DFT results

Experiment gives BiInSe3 (alloy, R-3m) a band gap of 0.85 eV (film, optical).
Task: estimate the HSE06 with spin-orbit coupling result for BiInSe$_3$ [#11].
Answer: spin splitting at the bottom of the conduction band with the HSE06 hybrid functional 0.000 meV, bandgap calculated using HSE06 with SOC 0.65 eV, VBM spin splitting (HSE06) 0.000 meV, Rashba parameter at the conduction band minimum (HSE06) 0.00 eV Å, Rashba spin-orbit coupling parameter at the top of the valence band in HSE06 0.00 eV Å and HSE06 lowest direct band gap minus fundamental band gap, both including spin–orbit coupling 0.17 eV

Q: What does r²SCAN, for the best-conducting or the mean polarisation give for Mg$_2$Pt$_2$SnSb [#160]?
A: The lowest plasmon resonance energy (max-conductivity or avg. polarization) is 2.54 eV.